Computed values

Crystal, Space group, Case, Method, Remark, Result, lab value
Ni11Mn2O13, P-1, -, r²SCAN+U, -, atomic volume 9.4 Å³ per atom, -
Hf3Zr3O10Se2, Pc, -, hybrid DFT (HSE06), -, theoretical E_gap 2.40 eV, -
Hf2GeSeS4, P3m1, -, hybrid DFT (HSE06), -, magnetic moment 0.00 μ_B/atom, -
Sc2RhIn, Fm-3m, -, DFT (r2SCAN), -, G-modulus 29 GPa; modulus of elasticity 81 GPa, -
Mn4Fe3CuAs4, Pm, -, DFT (r2SCAN), -, magnetic moment 0.25 μ_B/atom, -
Ba3Si6O12N2, P-3, -, hybrid DFT (HSE06), -, theoretical E_gap 6.35 eV, "optical gap = 5.25 eV (powder, Tauc plot with exponent 1/2, diffuse reflectance)"
Lu2S3, R-3m, -, hybrid DFT (HSE06), -, theoretical E_gap 2.99 eV, "Lu2S3 (R-3c): band gap = 3.44 eV (295 K, optical absorption edge)"
Cs3Cu2AlMo4O16, I-42d, -, r²SCAN+U, -, G-modulus 13 GPa; modulus of elasticity 34 GPa, -
Cu2Al4S7, C2, Ni on Cu's site, "the study of a defect (r²SCAN, along one configuration coordinate)", -, room-temperature linewidth of the acceptor emission band 0.28 eV; total Huang-Rhys (HR) factor of the defect centre 5.7, -
Sc3Hf4Ge6Te, Pmmn, -, r²SCAN+rVV10, -, G-modulus 53 GPa; modulus of elasticity 134 GPa, -
MnPd15Se31I, P1, -, r²SCAN+rVV10, -, formation energy per atom -0.30 eV atom⁻¹, -
Ca23PbW7PoO48, P1, -, r²SCANh, -, atomic volume 13.0 Å³ per atom, -
NaSc6RuI12, P1, -, hybrid DFT (HSE06), -, theoretical E_gap 1.03 eV, -
AuP5O13, P2_1, -, hybrid DFT (HSE06), -, theoretical E_gap 3.05 eV, -
Li2CaSn, Fm-3m, -, DFT (r2SCAN), -, compression modulus 37 GPa, -
Cd2Au2O7, Fd-3m, -, hybrid DFT (HSE06), -, theoretical min. direct gap 1.25 eV, -
BaZn6Pd7F42, R-3, -, r²SCAN0, -, mass density 4.92 g/cm^3; formation energy ΔE_cp relative to the most competing phases 33 meV/atom, -
Rb2Ti6O13, C2/m, -, DD-r²SCANH with spin-orbit coupling, -, theoretical E_gap 5.01 eV, -
BaRh5Sb3, Cmcm, -, r²SCAN+rVV10, -, G-modulus 48 GPa; modulus of elasticity 128 GPa, -
o-LuFeO3, -, neutral lutetium vacancy (V_{Lu}), DFT (r2SCAN), -, change in total cell magnetization due to one vacancy 1 μ_B, -
Ba6Mo5O20(AsO4), P-1, -, hybrid DFT (HSE06), -, theoretical E_gap 1.94 eV, -
ordered Ga0.25Al0.75N, Pmn2_1, -, r²SCAN+rVV10, -, magnetic moment 0.00 μ_B/atom, -
KHf4Si6Te2, Cmmm, -, r²SCAN+rVV10, -, weighted surface energy of the Wulff shape 0.82 J/m^2; largest {hkl} Wulff area fraction 57 %; ECS flatness 2.88; elongation of the equilibrium crystal shape 1.12; equilibrium morphology sphericity 0.76; formation energy at a particle size of 5 nm -0.581 eV atom⁻¹, -
Ac3AlO6 (11-2) surface, P2_1/c, -, DFT (r2SCAN), -, surface formation energy 0.77 J/m^2, -
CdInAsS, R3m, -, r²SCAN+rVV10, -, compression modulus 61 GPa, -
Bi2Te2S, P6_3mc, -, rev-vdW-DF2, -, magnetic moment 0.00 μ_B/atom, -
NbO2(NO3), P-1, -, hybrid DFT (HSE06), -, theoretical E_gap 3.88 eV, -
CaY7Ag2GeSi6As3, R3m, -, DFT (r2SCAN), -, magnetic moment 0.00 μ_B/atom, -
Ca5Mg4V6O24, I4122, -, hybrid DFT (HSE06), without LO-TO splitting, top zone-centre optical mode 971 cm-1, -
yttrium orthoaluminate, Imma, -, DFT (r2SCAN), -, formation energy per atom -3.61 eV atom⁻¹, "YAlO3 (perovskite, Pnma): formation enthalpy = -1813.4 kJ/mol (298 K)"
Cu4TiTe4, I-42m, -, r²SCANh, -, magnetic moment 0.00 μ_B/atom, -
Cu3Ga4PS6, R3, -, "derived from HSE06, and from the study of doping limits (r²SCAN, against HSE06's band edges)", -, doping-limit window width 1.40 eV, -